DFT results

According to r2SCAN+D3, strontium aluminum niobate (Sr2AlNbO6) (No. 225) has a static dielectric constant ε0 of 24.5. In the lab, Sr2AlNbO6 (Fm-3m) shows a static permittivity of 25 (ceramic, microwave frequency). At the B3LYP level, perovskite potassium zinc trifluoride (No. 221) shows a static dielectric constant ε0 of 9.9. Experiment gives KZnF3 (Pm-3m) a static permittivity of 8.85. According to BLYP, tetragonal strontium molybdate(VI) has a static dielectric constant ε0 of 10.3. In the lab, SrMoO4 (I41/a) shows a static permittivity of 9.49 (ceramic, microwave frequency). At the revPBE level, rock-salt RbF (Fm-3m) shows a static dielectric constant ε0 of 9.2. Experimentally, it has a static permittivity of 6.5 (NaCl structure, 300 K). According to r2SCAN0, cristobalite-type boron orthophosphate has a static dielectric constant ε0 of 4.5. According to r2SCAN+D3, zinc telluride (ZnTe) has a static dielectric constant ε0 of 10.3. When ZnTe (F-43m) is measured, the static permittivity is 10.1 (300 K). At the DFT (r2SCAN) level, Li3BO3 (P21/c) shows a static dielectric constant ε0 of 6.7. Experiment gives Li3BO3 (P21/c) a static permittivity of 5 (ceramic, microwave frequency). According to r2SCAN0, rutile SnO2 (P42/mnm) has a static dielectric constant ε0 of 10.3. Measurements on it find a static permittivity of 14 (cassiterite, natural mineral grains). At the DFT (r2SCAN) level, lithium orthomolybdate (Li2MoO4) (No. 148) shows a static dielectric constant ε0 of 5.3. Experimentally, it has a static permittivity of 5.61 (rhombohedral R-3, ceramic, microwave frequency, cold sintered, 95.7% dense). At the r2SCAN0 level, columbite calcium metaniobate shows a static dielectric constant ε0 of 17.5. As measured, CaNb2O6 (Pbcn) has a static permittivity of 22.8 (298 K, component 11, at 5-500 kHz). At the r2SCAN+D4 level, fluorite cadmium difluoride shows a static dielectric constant ε0 of 7.7. Experimentally, it has a static permittivity of 8.33 (300 K, 100 kHz to 10 MHz). At the BLYP level, spinel CdCr2S4 (Fd-3m) shows a static dielectric constant ε0 of 13.8. In the lab, CdCr2S4 (Fd-3m) shows a static permittivity of 9.79 (spinel, 300 K). According to r2SCAN+rVV10, indium monoiodide (InI) (No. 63) has a static dielectric constant ε0 of 44.3. Measurements on it find a static permittivity of 26 (orthorhombic, 298 K). According to RPBE, MgTe2O5 (No. 60) has a static dielectric constant ε0 of 15.4. In the lab, MgTe2O5 (Pbcn) shows a static permittivity of 10.5 (ceramic, at 5.3 GHz). According to BLYP, cubic perovskite rubidium cobalt trifluoride has a static dielectric constant ε0 of 8.8. As measured, it has a static permittivity of 6.32 (infrared reflectivity fit). At the PBE+U level, γ'-Bi2MoO6 shows a static dielectric constant ε0 of 36.5. At the DFT-PBEsol level, rhombohedral potassium iodate shows a static dielectric constant ε0 of 10.7. When KIO3 (P1) is measured, the static permittivity is 10 (293 K, at 100 kHz). According to DFT-PBEsol, BaZnP2O7 (P-1) has a static dielectric constant ε0 of 9.4. According to hybrid DFT (HSE06), Li2SO4·H2O (No. 4) has a static dielectric constant ε0 of 5.0. Experiment gives Li2SO4·H2O (P21) a static permittivity of 5.6 (298 K, component eps11). According to PBE+D3, barium zinc fluoride (BaZnF4) (No. 36) has a static dielectric constant ε0 of 13.5. At the r2SCAN+D4 level, double perovskite Ba2MgWO6 (Fm-3m) shows a static dielectric constant ε0 of 20.2. When it is measured, the static permittivity is 20 (perovskite, ceramic, microwave frequency). According to PBE0, langasite-type calcium tantalum gallium silicate has a static dielectric constant ε0 of 26.4. In the lab, it shows a static permittivity of 17.5 (in the basal plane, impedance). At the PBE+D3 level, orthorhombic Sb2Se3 (Pnma) shows a static dielectric constant ε0 of 85.9. In the lab, it shows a static permittivity of 110 (at 10 GHz, approximate). At the PBE+D3 level, zabuyelite (Li2CO3) (C2/c) shows a static dielectric constant ε0 of 5.5. Measurements on it find a static permittivity of 4.9 (monoclinic, at 166 kHz).